Computed values

With MACE-MPA-0 (machine-learned potential), we obtain for trigonal PbNbAsO6 (P312, #149) (remark: without LO-TO splitting) a top zone-centre optical mode of 690 1/cm. With PET-OMat-S (machine-learned potential), we obtain for half-Heusler NbFeSb (shear strain of +4.5% between the [001] and [110] directions) (remark: without LO-TO splitting) a top zone-centre optical mode of 278 1/cm. Calculations on rhombohedral Sn2PbSi (R3m, #160) with PET-OMAD-S (machine-learned potential) (remark: without LO-TO splitting) yield a top zone-centre optical mode of 305 1/cm. With MACE-MPA-0 (machine-learned potential), we obtain for rhombohedral Ga2Al2PSb3 (R3m, #160) (remark: without LO-TO splitting) a top zone-centre optical mode of 401 1/cm. With PET-OMat-S (machine-learned potential), we obtain for monoclinic Pd2Au3In2Sn3 (P2/m, #10) (remark: doubtful: it relaxed to a cell whose proportions differ from the given one's by over 8%; without LO-TO splitting) a top zone-centre optical mode of 146 1/cm. Calculations on Sc2BiAlO6 (P-6m2) with SevenNet-l3i5 (machine-learned potential) (remark: without LO-TO splitting) yield a top zone-centre optical mode of 824 1/cm. Calculations on orthorhombic InGaS2 (Pmn21, #31) (with the lattice vectors of InGaSe2) with PBEsol (remark: without LO-TO splitting) yield a top zone-centre optical mode of 332 1/cm. Calculations on monoclinic As4O3S3 (C2, #5) with PBE+D3(BJ) (remark: without LO-TO splitting) yield a top zone-centre optical mode of 671 1/cm. With SevenNet-l3i5 (machine-learned potential), we obtain for CuMgAlAs2 (Pmmm) (remark: without LO-TO splitting) a top zone-centre optical mode of 262 1/cm. Calculations on anti-K2NiF4-type Ca4Bi2O with PET-OMAD-S (machine-learned potential) (remark: without LO-TO splitting) yield a top zone-centre optical mode of 318 1/cm. Calculations on Ga2AlAs3 (P3m1) (+2% uniaxial strain along [11-20], other dimensions held) with MACE-MPA-0 (machine-learned potential) (remark: without LO-TO splitting) yield a top zone-centre optical mode of 326 1/cm. In experiments on MoS2 (P63/mmc), the highest zone-centre phonon is 470 cm⁻¹ (300 K, infrared reflectivity). With PBE+D3(BJ), we obtain for 3R-MoS2 (R3m) (remark: without LO-TO splitting) a top zone-centre optical mode of 463 1/cm. Calculations on rhombohedral Li2Nb2O3Te3 (R3, #146) with SevenNet-l3i5 (machine-learned potential) (remark: without LO-TO splitting) yield a top zone-centre optical mode of 545 1/cm. When GaN (P63mc) is measured, the highest zone-centre phonon is 692 cm⁻¹ (300 K, inelastic x-ray scattering). With LDA, we obtain for wurtzite GaN (P63mc, #186) (remark: without LO-TO splitting) a top zone-centre optical mode of 699 1/cm. With MACE-MPA-0 (machine-learned potential), we obtain for cubic FeRhNi2 (F-43m, #216) (remark: without LO-TO splitting) a top zone-centre optical mode of 201 1/cm. With PBEsol, we obtain for monoclinic In3GaP4 (Cm, #8) (with the lattice vectors of In3GaAs4) (remark: without LO-TO splitting) a top zone-centre optical mode of 301 1/cm. With PBE, we obtain for tetragonal Ga4NP3 (P-4m2, #115) (shear strain of +4.5% between the [100] and [001] directions) (remark: without LO-TO splitting) a top zone-centre optical mode of 457 1/cm. Calculations on RhCoAl2 (P4/mmm) (+1.5% uniaxial strain along [100], other dimensions held) with RPBE (remark: without LO-TO splitting) yield a top zone-centre optical mode of 360 1/cm. With PET-OMat-S (machine-learned potential), we obtain for GaIn3N4 (P-43m) (remark: without LO-TO splitting) a top zone-centre optical mode of 569 1/cm. Calculations on hexagonal InTe (P-6m2, #187) with CHGNet 0.3.0+D3(BJ) (machine-learned potential) (remark: doubtful: it relaxed to a cell whose proportions differ from the given one's by over 8%; without LO-TO splitting) yield a top zone-centre optical mode of 176 1/cm. Calculations on monoclinic PdIrSi2 (P21/m, #11) with MACE-MPA-0 (machine-learned potential) (remark: without LO-TO splitting) yield a top zone-centre optical mode of 381 1/cm. As measured, unstrained Mg2SiO4 (spinel, Fd-3m) has a highest zone-centre phonon of 837 cm⁻¹ (powder, micro-Raman). Calculations on ringwoodite (Mg2SiO4) (shear strain of +5.4% between the [001] and [110] directions) with PBE (remark: without LO-TO splitting) yield a top zone-centre optical mode of 801 1/cm. With MACE-MPA-0 (machine-learned potential), we obtain for orthorhombic SrCaTiSnO6 (Pmm2, #25) (remark: without LO-TO splitting) a top zone-centre optical mode of 760 1/cm. With PET-OMAD-S (machine-learned potential), we obtain for tetragonal Li2Cd5 (P4/mbm, #127) (remark: without LO-TO splitting) a top zone-centre optical mode of 313 1/cm. Calculations on hexagonal InGaTe2 (P63mc, #186) with PET-OMat-S+D3(BJ) (machine-learned potential) (remark: without LO-TO splitting) yield a top zone-centre optical mode of 240 1/cm. With PET-OMat-S (machine-learned potential), we obtain for fluorite-type PtIn2 (+2% biaxial strain parallel to (001), zero out-of-plane strain) (remark: without LO-TO splitting) a top zone-centre optical mode of 121 1/cm. Calculations on rock-salt TiN (Fm-3m) with PBEsol (remark: without LO-TO splitting) yield a top zone-centre optical mode of 534 1/cm. With GFN1-xTB (tight binding), we obtain for zinc-blende GeC (F-43m) (+3.6% uniaxial strain along [111], other dimensions held) (remark: without LO-TO splitting) a top zone-centre optical mode of 583 1/cm. Calculations on orthorhombic InBPAs (Pmm2, #25) with PBE (remark: without LO-TO splitting) yield a top zone-centre optical mode of 590 1/cm. Experiment gives unstrained ZnS (F-43m) a highest zone-centre phonon of 276.9 cm⁻¹ (inelastic neutron scattering at room temperature). Calculations on zinc-blende ZnS (F-43m) (-1% uniaxial strain along [110]) with PBE (remark: without LO-TO splitting) yield a top zone-centre optical mode of 264 1/cm. With PBE, we obtain for cubic TaAg3 (Pm-3m, #221) (remark: without LO-TO splitting) a top zone-centre optical mode of 129 1/cm. Calculations on hexagonal PdPt5 (P-6m2, #187) with EAM (force field) (remark: without LO-TO splitting) yield a top zone-centre optical mode of 170 1/cm.